C<sub>4</sub>H<sub>12</sub>Br<sub>4</sub>FeP (No. 216) | r2SCAN+D3(BJ) | volume: 15.1 Å³ per atom
C<sub>4</sub>H<sub>9</sub>NO<sub>4</sub>Se (No. 7), under biaxial strain of +1.6% in the (001) plane | r2SCAN+D3(BJ) | volume: 9.8 Å³ per atom
Sc<sub>3</sub>Zn<sub>4</sub>Si<sub>4</sub> (No. 71), uniaxial strain ε = -1.2% along [010] | r2SCAN meta-GGA | volume: 16.2 Å³ per atom
TlPbCl<sub>3</sub> (No. 62) | r2SCAN meta-GGA | volume: 29.6 Å³ per atom
YFeGe<sub>2</sub> (No. 63) | MACE-MPA-0 (machine-learned potential) | volume: 18.5 Å³ per atom
Hf<sub>4</sub>Pt<sub>2</sub>In<sub>5</sub> (No. 10) | GGA-PBEsol | volume: 20.5 Å³ per atom
Ba<sub>5</sub>Sr<sub>3</sub>Ca<sub>2</sub>Zn<sub>2</sub> (No. 107), I4mm ordering, 29% unlike pairs | PET-OMat-S (machine-learned potential) | volume: 47.7 Å³ per atom
HgWO<sub>4</sub> (No. 88) | Hartree-Fock | volume: 13.8 Å³ per atom [experimental value: HgWO4 (C2/c): volume = 13.47 Å³/atom (295 K, diffraction)]